Simulation summary

CoCl3 (R-3, #148)
functional: MVS
calculated smallest direct gap: 1.576 eV

LaCsTe2 (R-3m, #166), (11-20) surface, 9.4 Å thick film
functional: HSE06
calculated smallest direct gap: 2.404 eV

Al4N3P (P3m1, #156), (11-20) surface, 8.2 Å thick film
functional: GGA-PBEsol
calculated smallest direct gap: 0.949 eV

CaCuO2 (Cmcm), (001) surface, 3.8 Å film
functional: HSE06
calculated smallest direct gap: 1.540 eV

YTaN2O (Pnma), (100) surface, 11.4 Å film
functional: r2SCAN+rVV10
calculated smallest direct gap: 2.478 eV
measured: bulk YTaN2O (alloy, Pnma): band gap = 2.1 eV (diffuse reflectance)

Bi2O2Se (C2/c, #15), (001) surface, 5.7 Å thick film
functional: GW (G₀W₀@PBEsol)
calculated smallest direct gap: 4.009 eV

HgPH3 (P21/m, #11)
functional: HSE06
calculated smallest direct gap: 2.743 eV
median energy of the optical transitions: 5.080 eV

CaBa2S3 (Immm, #71), (010) surface, 12.3 Å thick film
functional: r²SCAN
calculated smallest direct gap: 2.548 eV

BaCuAs (I41md)
functional: HISS
calculated smallest direct gap: 0.997 eV

LiC2HO2 (P-1), (110) surface, 8.9 Å film
functional: HSE06
calculated smallest direct gap: 4.676 eV

Ba5Sb4 (Cmce), (001) surface, 18.0 Å film
functional: LDA
calculated smallest direct gap: 0.678 eV

ordered Sb2Se1.5Te1.5 (Cm, #8)
functional: HSE06@PBE
remark: doubtful: a single step from semilocal orbitals may not be sound here
calculated smallest direct gap: 0.197 eV

BiGaO4 (Cmmm, #65), (010) surface, 10.1 Å thick film
functional: v2-sregTM
calculated smallest direct gap: 0.369 eV

RbSbTe2 (R3m, #160), (11-20) surface, 4.4 Å thick film
functional: HSE06
calculated smallest direct gap: 2.288 eV

TlNa2PO4 (I-42m, #121), (100) surface, 14.1 Å thick film
functional: HSE06
calculated smallest direct gap: 3.393 eV

TiS2I2 (C2/m, #12)
functional: HSE06+D3
calculated smallest direct gap: 1.806 eV

KHBr2 (P63/mmc), (11-20) surface, 10.2 Å film
functional: vdW-DF-cx
calculated smallest direct gap: 4.908 eV

Ag2S (P212121, #19), (001) surface, 7.1 Å thick film
functional: HSE06
calculated smallest direct gap: 1.374 eV
measured: bulk Ag2S (P21/c): band gap = 1.14 eV

AlLiP2S6 (C2/c, #15)
functional: rev-vdW-DF2
calculated smallest direct gap: 2.776 eV

Al2GaN3 (I-4m2, #119), (100) surface, 7.8 Å thick film
functional: r²SCAN
calculated smallest direct gap: 2.712 eV
measured: Al2GaN3 (alloy, P63mc): band gap = 4.87 eV (film, optical transmittance and reflectance)

SnAlBaH (P3m1, #156), (11-20) surface, 9.1 Å thick film
functional: HSE06
calculated smallest direct gap: 0.928 eV

MgSnN2 (Pna21), (100) surface, 11.8 Å film
functional: HSE06
calculated smallest direct gap: 1.312 eV
measured: bulk MgSnN2 (alloy, Fm-3m): band gap = 2.3 eV

γ′-GaSe (R-3m, #166), atomically thin sheet, 1 layer thick
functional: HSE12s
calculated smallest direct gap: 2.997 eV
measured: bulk GaSe (phase not stated): smallest direct gap = 2.02 eV (single crystal, 298 K)

CdCu2GeSSe3 (Cm, #8)
functional: BEEF-vdW
remark: doubtful: the gap is so narrow that the bands may be crossed or inverted
calculated smallest direct gap: 0.100 eV

ScTlGeCl6, (11-20) film, about 10 Å thick (on the ordered crystal's own axes), with I for the outermost Cl
functional: N12-SX
calculated smallest direct gap: 4.032 eV

ordered Ga0.2Al0.8N (I-4, #82), (100) surface, 7.0 Å thick film
functional: HSEsol
calculated smallest direct gap: 1.696 eV

MgHgSe2 (Cm), (010) surface, 10.7 Å film
functional: HSE03
calculated smallest direct gap: 1.980 eV

ordered Hg0.5Zn0.5Se (I-42d, #122)
functional: r2SCAN+SOC
calculated smallest direct gap: 0.339 eV

CuRbC2 (P4/mmm, #123), (110) surface, 9.5 Å thick film
functional: HSE06
calculated smallest direct gap: 3.127 eV

BaAg2HfSe4 (I222), (010) surface, 11.4 Å film
functional: HSE06
calculated smallest direct gap: 2.248 eV

VLuO4 (P2/c, #13), (001) surface, 5.1 Å thick film
functional: r²SCAN
calculated smallest direct gap: 3.346 eV
measured: VLuO4 (I41/amd): optical gap = 3.76 eV (at an unstated temperature, by optical absorption, on a single crystal)

GaZn2NO2 (Cmc21, #36), (100) surface, 9.6 Å thick film
functional: r²SCAN
calculated smallest direct gap: 1.887 eV